Simulation summary

compound	space group	system	theory	remark	result	lab value
Cd6PbTe7	R3m	-	vdW-DF-cx	-	hole eff. mass (directional harmonic avg.) 0.313 m0	-
CaSiP2O8	C2/m	-	DFT (PBEsol)	-	average volume per atom 11 Å^3/atom	-
TiSSe	Pmn2_1	-	r2SCAN+D3(BJ)	-	average volume per atom 21 Å^3/atom	-
ordered AlP0.5As0.5	P-4m2	uniaxially strained by +1.2% along [001]	DFT (r2SCAN)	-	calculated Eg (direct) 1.841 eV	-
ordered Cs0.5K0.5NaTe	P4mm	+2.4% equibiaxial strain in (110)	DFT (PBEsol)	-	calculated bandgap 1.8 eV	-
KZn4P2As	P4/mmm	-	PBEsol+SOC	-	average volume per atom 20 Å^3/atom	-
AuGaSSe	R3m	on the lattice of InGaSSe	HSE06+D3(BJ)	-	calculated bandgap 0.0 eV	-
TaNb2Au6	R-3m	at 8 GPa	PBEsol+DMFT	-	calculated bandgap 0.0 eV	-
LaGd2In	P4/mmm	-	DFT (r2SCAN)	not the ground state	magnetization M 3.8 μB per atom	-
AgPS	Pnma	+1.2% biaxial strain in the (001) plane	DFT (r2SCAN)	-	frequency of the lowest Γ-point optical mode (negative values denote imaginary frequencies) 18.50 1/cm	-
Rh2O3(II)-type gallium sesquioxide	-	uniaxially strained by +2% along [001]	DFT (r2SCAN)	-	average volume per atom 9 Å^3/atom	unstrained Ga2O3 (C2/m): volume 10.44 Å³/atom (273 K, diffraction)
InAl2BN4	P-42m	2.5 GPa	DFT (PBEsol)	-	average volume per atom 10 Å^3/atom	-